DFT results

Sr5O4 (P4/nmm) was studied in r2SCAN (remark: the magnetic order is undecided), where its largest atomic magnetic moment equals 0.07 μ_B, its saturation magnetic polarisation Js equals 0.01 T and its magnitude of the spin polarization at the Fermi level equals 25 %.

Within Boltzmann equation in PET-OMat, on a structure that the potential relaxed and DFT didn't, with Gd's mass set to 45, GdB₂C (#55) (temperature: 300, mass of: Gd, mass: 45.0) (remark: without scattering by electrons or spins; metallic, and in good metals electrons carry most of the heat; the lattice part leaves out scattering by electrons, so may be too high) is found to have a MLIP-BTE ⟨κl⟩ at 300 K with one element assigned a different mass of 38.89 W/m·K, a maximum directional κ_lat at T = 300 K from the phonon BTE with an ML potential and an artificial mass for one element of 44.20 W/m·K, a lattice thermal conductivity along the least conductive direction at 300 K (BTE, machine-learned potential, atomic mass of one element changed) of 32.23 W/m·K, a MLIP-BTE phonon thermal conductivity anisotropy factor (highest/lowest direction) at 300 K with one element's atomic mass modified of 1.37, an average isotopically pure lattice thermal conductivity at 300 K (BTE, machine-learning potential, atomic mass of one element changed) of 42.17 W/m·K and a κL along a at 300 K (MLIP + BTE, one element's mass changed) of 44.20 W/m·K.

SrRu₂SiBi₂ (#8) was studied in r2SCAN, where its theoretical bandgap energy equals 0.00 eV.

BaSr₆Ga₄HfTa₄O₂₄ (#1) was studied in r2SCAN, where its calculated density equals 7.30 g cm⁻³ and its cohesion energy equals 6.26 eV atom⁻¹.

Within r²SCAN+rVV10, Au₂MoCO₆ (#2) is found to have a calculated density of 6.53 g cm⁻³, a ΔE vs. competing phases of 90 meV atom⁻¹, a cohesion energy of 5.03 eV atom⁻¹ and a DOS at EF of 0.14 per eV per atom.

indium(III) antimonide (#12) was studied in r²SCAN+rVV10, where its heat of formation equals -0.03 eV atom⁻¹. As measured, InSb (cubic, F-43m) has a formation enthalpy of -30.5 kJ/mol (298 K).

Ba₂CuTaTe₅ (#6) was studied in r2SCAN, where its calculated density equals 5.58 g cm⁻³, its ΔE vs. competing phases equals 111 meV atom⁻¹, its cohesion energy equals 4.06 eV atom⁻¹ and its DOS at EF equals 0.18 per eV per atom.

Within r²SCAN+rVV10, the (103) surface of Au4BeCd3 (I4/mmm) (remark: perhaps lowered by a distortion) is found to have a specific surface energy of 0.76 J/m^2.

Within r²SCAN+U, MnGaBO₅ (#14) is found to have a magnetization M of 0.00 μ_B/atom.

Within a fit to the RPA's screening (on r²SCAN's bands), InVO4 (P21/m) is found to have a range-separation parameter of the model dielectric function of 1.46 Å⁻¹.

Within r²SCAN+rVV10, Ca2Bi2(PO4)3Cl (P1) (remark: the crystal is unstable) is found to have a reaction energy for O₂ evolution of 4.21 eV per molecule.

NiMnTi₂O₆ (#146) was studied in r²SCAN+U, where its heat of formation equals -2.63 eV atom⁻¹.

Ba₃PdSe₄ (#47) was studied in r²SCAN+rVV10, where its heat of formation equals -1.83 eV atom⁻¹.

Within r2SCAN, LuFe₃CoB (#191) is found to have a magnetization M of 0.00 μ_B/atom.

Within r2SCAN, the (0001) surface plane of NaMnP (#166) is found to have a specific surface energy of 0.21 J/m^2.

Within r2SCAN, NdCrO3 (Pnma) is found to have a calculated density of 7.05 g cm⁻³ and a ΔE vs. competing phases of -116 meV atom⁻¹. Measurements on it find a density of 7.088 g/cm³ (perovskite, from unit-cell volume).

Within r2SCAN, Mn₂IrPtAlSi (#11) is found to have a largest atomic magnetic moment of 3.89 μ_B, a saturation magnetic polarisation Js of 1.05 T, a magnitude of the spin polarization at the Fermi level of 13 % and an energetic preference for ferromagnetism over the lowest-lying alternative ordering of 25 meV per magnetic atom.

Within r2SCAN, Hf₂₅Zr₆FeC₃₂ (#221) is found to have a largest atomic magnetic moment of 3.11 μ_B, a saturation magnetic polarisation Js of 0.05 T, a magnitude of the spin polarization at the Fermi level of 10 % and an energetic preference for ferromagnetism over the lowest-lying alternative ordering of 26 meV per magnetic atom.

Within r2SCAN, Zr₆RuO (#2) is found to have a K0 of 129 GPa.

Within r2SCAN, FeCo₂Pd (#123) is found to have a calculated density of 9.43 g cm⁻³, a ΔE vs. competing phases of 62 meV atom⁻¹, a cohesion energy of 4.62 eV atom⁻¹ and a DOS at EF of 0.59 per eV per atom.

The (110) surface plane of NbFe₄Si₂ (#136) was studied in r2SCAN, where its specific surface energy equals 2.12 J/m^2.

Within PBEsol, the (113) surface of ScCoPdSn (P4/nmm) is found to have a specific surface energy of 1.54 J/m^2.

magnesium orthoborate (#167) was studied in r2SCAN, where its cell volume per atom equals 9.2 Å^3/atom. When Mg3(BO3)2 (Pnnm) is measured, the volume is 9.29 Å³/atom (diffraction).

Within r²SCAN+rVV10, B2SeS2 (I-42d) (no spin) is found to have a calculated density of 2.78 g cm⁻³ and a cohesion energy of 4.67 eV atom⁻¹.